{"formula": "ZnSO4", "sg": "F-43m, #216", "xc": "r2SCAN", "mean atomic volume [Å³/atom]": 19.7, "experiment": "ZnSO4 (Pnma): volume 11.48 Å³/atom (diffraction)"}